First-principles data

formula & space group & system & experiment & theory & remark & result \\
\hline
karrooite (MgTi2O5) & Cmcm & +1.6% biaxial strain in the (010) plane, other dimensions held & - & PET-OMAD-S (machine-learned potential) & - & energy relative to the unstrained cell 6.744 meV/atom; mean in-plane stress, positive in tension 5.754 GPa \\
MoAsO5 & C2/c & at 4 GPa & - & r2SCAN & - & density of states within about 0.4 eV of the Fermi level 0.248 states/eV per atom; spin polarisation near the Fermi level 95.78 %; largest spin moment on one atom 0.907 μB \\
CsCuBr$_3$ (cesium copper tribromide) & I4/mmm & +2.4% axial strain in the [001] direction & - & HSE06 & - & computed smallest direct gap 0.740 eV; energy relative to the unstrained cell 1.122 meV/atom; uniaxial stress, positive in tension 0.385 GPa \\
B1 cadmium oxide & - & - & bulk modulus 150 GPa (powder, high-pressure X-ray diffraction) & LDA & - & bulk modulus 165 GPa \\
NbFe2Al & P4/mmm & - & - & r2SCAN & - & volume 12.8 Å³ per atom \\
Na$_3$P (sodium phosphide) & Pm$\bar{3}$m & - & - & PBEsol & - & electron effective mass 0.17 electron masses \\
AgCu$_8$ & P$\bar{3}$1m & +1% axial strain in the [1$\bar{1}$00] direction & - & WC & doubtful: the k-mesh, or the interpolation on it, may be too coarse & density of states within about 0.2 eV of the Fermi level 0.272 states/eV per atom \\
Sr$_2$TiBiSe$_6$ & R$\bar{3}$ & - & - & r2SCAN+rVV10 & - & density of states within about 0.2 eV of the Fermi level 0.623 states/eV per atom \\